{"compound": "cadmium titanate", "space_group": "Pnma, No. 62", "method": "DFT (r2SCAN)", "theoretical minimum direct band gap [eV]": 2.61, "expt.": "band gap 2.8 eV (powder, diffuse reflectance)"}
{"compound": "Sc6Sb2TeI6", "space_group": "P-3m1, No. 164", "method": "DFT (r2SCAN)", "V/N [A^3/atom]": 31.7}
{"compound": "CaTi2Ge2O9", "space_group": "R-3c", "method": "DFT-PBEsol", "ρ [g/cm³]": 4.50, "energy relative to competing phases [meV atom⁻¹]": 78}
{"compound": "Sb3O3(BO3)", "space_group": "P2_1, No. 4", "method": "hybrid DFT (HSE06)", "theoretical minimum direct band gap [eV]": 3.84}
{"compound": "Ni5Al6O14", "space_group": "Cmmm", "method": "DFT (r2SCAN)", "V/N [A^3/atom]": 9.4}
{"compound": "SrZnO2", "space_group": "I-4m2", "method": "DFT (r2SCAN)", "total magnetic moment per atom [Bohr magnetons per atom]": 0.00}
{"compound": "ZnAlSbTe", "space_group": "Pca2_1, No. 29", "method": "DFT (r2SCAN)", "V/N [A^3/atom]": 29.0}
{"compound": "paraelectric lithium tantalate", "method": "r2SCAN+rVV10", "formation energy from the elements [eV/atom]": -2.96, "expt.": "LiTaO3 (rhombohedral, R3c): formation enthalpy -1416 kJ/mol (powder, 298 K, oxide melt solution calorimetry with thermochemical cycle)"}
{"compound": "HgTaO3", "space_group": "P4_12_12, No. 92", "method": "hybrid DFT (HSE06)", "theoretical minimum direct band gap [eV]": 4.07}
{"compound": "InSb2Se2S2Cl", "space_group": "C2/m, No. 12", "method": "r2SCAN+rVV10", "wavenumber of the lowest optical phonon at the Γ point [cm-1]": 40, "maximum phonon frequency ω_max at Γ (with NAC) [cm-1]": 300, "average frequency ω_avg of the polar lattice vibrations [cm-1]": 72}
{"compound": "BiSbAsTe3SI", "space_group": "Pm, No. 6", "method": "HSE06 with spin-orbit coupling", "relative weight of the Rashba component in the HSE06 valence-band-edge spin texture [%]": 99}
{"compound": "BaHgSnP2", "space_group": "Cc, No. 9", "system": "temperature: 600, bands: hse06, carriers: holes, doping: 19", "method": "AMSET without the carriers' screening of phonons (r2SCAN's bands fitted to HSE06's, with spin-orbit coupling)", "Seebeck coefficient calculated with AMSET at 600 K and a hole concentration of 10¹⁹ cm⁻³ [μV/K]": 307, "maximum p-type power factor at 600 K from AMSET [μW/(cm K²)]": 7.3, "peak thermoelectric power factor (PF) for holes along the most favorable axis calculated with AMSET at 600 K [μW/(cm K²)]": 8.0, "ratio of the maximum p-type power factor along the best axis to the worst-axis power factor at the same carrier concentration (AMSET, 600 K)": 1.4, "maximum p-type thermoelectric figure of merit at 600 K (assumed κL)": 0.32}